At the OFR2 level, tetragonal zinc arsenide (P42/nmc, no. 137) shows an a of 8.268 Å and a cell length c of 11.646 Å. Experimentally, Zn3As2 (P42/nmc) has a = 8.32, c = 11.76 Å (Zn3P2 type).
At the HSE06 hybrid DFT level, tetragonal CsAuBr3 perovskite (I4/mmm) (on the r2SCAN+rVV10 structure) shows a calculated band-gap energy of 0.74 eV. In experiments on CsAuBr3 (I4/mmm), the optical gap is 1.6 eV (distorted perovskite, optical reflectivity).
According to vdW-DF-cx, stibnite antimony sulfide (Pnma, no. 62) has a c33 of 60.2 GPa, a c44 of 33.3 GPa and a c66 of 10.5 GPa.
At the r2SCAN meta-GGA level, hexagonal AuGeY (P63mc, no. 186) shows an atomization energy per atom of 4.73 eV/atom.
At the PBE0 level, BaTiSi3O9 (P-6c2) shows a c33 of 228 GPa, a c44 of 60.3 GPa and a c66 of 64.2 GPa.
According to DFT (PBEsol), hexagonal Ga3Sc5 (P63/mcm, no. 193) has a ΔHf of -0.55 eV/atom. Experimentally, it has a formation enthalpy of -475.2 kJ/mol (powder, 298 K, direct synthesis calorimetry).
At the optB86b-vdW level, L21 Ni2SnV shows an a of 6.008 Å. Measurements on Ni2SnV (Fm-3m) find a = 6.04 Å (L2_1).
According to r2SCAN0, demicheleite-(Cl) (bismuth sulfochloride) has a calculated Eg^dir of 3.75 eV. Measurements on it find a band gap of 1.89 eV (experimental value quoted from Springer Materials).
According to B3LYP, orthorhombic CdGeLi2S4 (Pmn21, no. 31) has a calculated band-gap energy of 3.57 eV. In experiments on CdGeLi2S4 (Pmn21), the band gap is 3.1 eV.
According to an optimally tuned hybrid with spin-orbit coupling, rock-salt rubidium iodide (structure from r2SCAN with the rVV10 vdW correction) has a calculated band-gap energy of 6.60 eV. As measured, RbI (Fm-3m) has a band gap of 6.1 eV (rocksalt).
According to DFT (PBEsol), AlSb (F-43m) has a highest Γ phonon frequency (with NAC) of 328 cm^-1 and a LO(Γ) frequency of 328 cm^-1. In experiments on it, the zone-centre LO phonon is 345 cm⁻¹ (ZnS structure, infrared reflectivity oscillator fit).
At the vdW-DF3-opt2 level, cubic SrF2 (Fm-3m) shows a bulk elastic modulus of 73 GPa. Measurements on it find a bulk modulus of 71.4 GPa (220 K).
According to optB88-vdW, triclinic Cu6La4MnS10 (P-1, no. 2) has a spin moment per Mn atom of 4.16 μB.
At the revPBE level, hexagonal Cs2O12TeW3 (P63, no. 173) (remark: of the electrons alone, at long wavelengths) shows a refractive index of 2.00 and a linear birefringence of 0.221.
At the HSEsol level, rock-salt europium selenide shows a static dielectric constant of 13.2. Experiment gives EuSe (Fm-3m) a static permittivity of 9.4.
According to LAK, monoclinic potassium hexafluoroyttrate (remark: without LO-TO splitting) has a highest Γ-point phonon frequency of 467 cm^-1.
At the AM05 level, Fe4O5 (Cmcm) shows a spin moment per Fe atom of 3.34 μB and a spin moment per O atom of 0.15 μB.
According to optB88-vdW, orthorhombic Cs3Cu2I5 (Pnma, no. 62) has a calculated band-gap energy of 2.46 eV. As measured, it has an optical gap of 4.25 eV (as the lowest-energy peak, at 10 K, by photoluminescence excitation spectroscopy, on a single crystal).
According to AM05, α-copper indium diselenide has a rigidity modulus μ of the isotropic aggregate of 23.4 GPa, a Young's modulus (isotropic average) of 62.2 GPa, an effective isotropic Poisson ratio of 0.326, a c11 of 78.2 GPa, a c12 of 50.1 GPa and a c13 of 50.4 GPa. When it is measured, the shear modulus is 21.81 GPa (polycrystal, 295 K, from pulse-echo speeds of sound), the Young's modulus is 58.94 GPa (polycrystal, 295 K, from pulse-echo speeds of sound) and the Poisson's ratio is 0.35 (polycrystal, 295 K, from pulse-echo speeds of sound).
At the B3LYP level, TaMn2 (P63/mmc) shows an average volume per atom of 16.0 Å^3/atom. In the lab, TaMn2 (P63/mmc) shows a volume of 13.26 Å³/atom (diffraction).
According to PBE+D3, hexagonal close-packed zinc has a longitudinal elastic wave velocity of 4.35 km s⁻¹, a shear-wave speed of 2.44 km s⁻¹ and a Debye temperature of 327 K. Measurements on it find a longitudinal speed of sound of 4170 m/s, or 4.17 km/s (298 K, rolled), a transverse speed of sound of 2440 m/s (rolled) and a Debye temperature of 240 K (average value).
According to LAK, Ca3Fe2O12Si3 garnet has a c33 of 278 GPa, a c44 of 80.5 GPa and a c66 of 80.5 GPa. Experiment gives it a C44 of 85 GPa (andradite, garnet, single crystal, 298 K, 96 mol% andradite).
According to r2SCAN meta-GGA, orthorhombic titanium oxybromide (Pmmn, no. 59) has an atomization energy per atom of 5.34 eV/atom.
According to DFT (PBEsol), HoN (Fm-3m) has an average volume per atom of 14.0 Å^3/atom. As measured, it has a volume of 14.47 Å³/atom (diffraction).
According to rev-vdW-DF2, A15 IrV3 has an average volume per atom of 13.4 Å^3/atom. Experiment gives IrV3 (Pm-3n) a volume of 13.70 Å³/atom (diffraction).
At the r2SCAN meta-GGA level, tetragonal Ag2Lu (I4/mmm, no. 139) shows a ΔHf of -0.31 eV/atom.
At the PET-OMat (a learned potential that was trained on PBE), at its own relaxed structure and not DFT's level, ceria (cerium dioxide) shows an average volume per atom of 13.6 Å^3/atom. In experiments on it, the volume is 13.19 Å³/atom (295 K, diffraction).
At the optB86b-vdW level, kamiokite (Fe2Mo3O8) (remark: in its own antiferromagnetic order) shows a magnetization M of 0.00 μ_B/atom.
According to MS2, sillenite-type Bi12O20Ti has an average volume per atom of 15.9 Å^3/atom. Measurements on it find a volume of 16.09 Å³/atom (293 K, diffraction).
At the DFT (PBE) level, tetragonal CsAuCl3 perovskite (I4/mmm) shows an a of 7.630 Å and a cell length c of 11.302 Å. In the lab, CsAuCl3 (I4/mmm) shows a = 7.49, c = 10.87 Å (tetragonal perovskite superlattice).
At the BLYP level, delafossite silver gallium oxide (R-3m, no. 166) shows a bulk elastic modulus of 123 GPa. As measured, it has a bulk modulus of 172 GPa (delafossite, powder, high-pressure X-ray diffraction).
At the SCAN level, orthorhombic praseodymium scandate shows an a of 5.790 Å, a cell length b of 8.039 Å and a cell length c of 5.603 Å. In experiments on it, a = 5.78, b = 8.025, c = 5.608 Å (298 K, diffraction, on the paper's own axes).